Nb5Se4 (I4/m): theory against experiment

### Lattice constant a
| source | value | notes |
|---|---|---|
| r2SCAN | 9.94 Å | calculated |
| PBEsol | 9.857 Å | calculated |
| measured | 9.871 Å | Ti5Te4 type |
| measured | 9.852 Å | 298 K, powder X-ray diffraction |
| measured | 9.868 Å | Ti5Te4 type, single crystal, single-crystal X-ray diffraction |

### Debye temperature
| source | value | notes |
|---|---|---|
| SevenNet-l3i5 (machine-learned potential) | 251.1 K | calculated |
| r2SCAN | 334 K | calculated |
| PBEsol | 348.1 K | calculated |
| measured | 298 K | polycrystal, calorimetric, low-temperature heat capacity |

### Lattice constant c
| source | value | notes |
|---|---|---|
| r2SCAN | 3.451 Å | calculated |
| PBEsol | 3.399 Å | calculated |
| measured | 3.452 Å | 298 K, powder X-ray diffraction |
| measured | 3.447 Å | Ti5Te4 type, single crystal, single-crystal X-ray diffraction |
| measured | 3.453 Å | Ti5Te4 type |

### Band gap
| source | value | notes |
|---|---|---|
| HSEsol | 0.00 eV | calculated |
| HISS | 0.00 eV | calculated |
| MS0 | 0.00 eV | calculated |
| PBEsol | 0.00 eV | calculated |
| WC | 0.00 eV | calculated |
| LDA | 0.00 eV | calculated |
| BLYP | 0.00 eV | calculated |
| vdW-DF | 0.00 eV | calculated |
| GFN1-xTB (tight binding) | 0.00 eV | calculated |
| mBEEF | 0.00 eV | calculated |
| HSE06 | 0.00 eV | calculated |
| HSE12s | 0.00 eV | calculated |
| r2SCAN | 0.00 eV | calculated |
| SG4 | 0.00 eV | calculated |
| measured | 0 eV | a metal, no gap |